CdGa4Sb4Se [Imm2, orthorhombic], (1 0 0)-oriented surface / r2SCAN / surface energy σ: 0.5 J/m2
Lu8NiGe3O20 [P1, triclinic] / HSE06 / computed Eg (direct): 1.78 eV
B6O [R-3m] / r²SCAN+rVV10 / enthalpy of formation: -0.8 eV per atom
ScAl2Si [P4/mmm] / r2SCAN / enthalpy of formation: -0.4 eV per atom
Sc3TlB [Pm-3m, cubic] / r²SCAN+rVV10 / volume: 20 Å3/atom; vs experiment: volume 18.47 Å³/atom (diffraction)
CsCl-type ScCu, (2 2 1)-oriented surface / r2SCAN / surface energy σ: 1.5 J/m2
VSe5 [P-1, triclinic] / r²SCAN+rVV10 / enthalpy of formation: -0.4 eV per atom
Bi2SiO5 [Cmc21] / r²SCAN+rVV10, with faces that a learned potential relaxed and DFT didn't / formation energy of a 5 nm nanoparticle from MLIP-relaxed slabs (no DFT relaxation): -1.937 eV per atom
Ba2NdAlO5 [P2_1, monoclinic] / r²SCAN+rVV10 / volume: 16 Å3/atom
Ga7WSi8O28 [P1, triclinic] / r2SCAN / shear elastic modulus: 67 GPa / Young's modulus: 171 GPa
AlSb [F-43m] / r²SCAN+rVV10 / electron DOS mass: 1.39 m₀ / hole DOS mass: 1.39 m₀ / smallest splitting between the lowest and next conduction bands near the conduction band minimum: 0.24 eV / electron effective mass in the lightest direction: 0.35 m₀ / maximum directional electron effective mass: 0.35 m₀ / absolute CBM offset between spin channels: 0.00 eV; vs experiment: electron mass 0.3 m_e (mean value)
CrNi12Zn3 [P4/mmm, tetragonal], (1 1 4)-oriented surface / r2SCAN / vacuum work function: 4.8 eV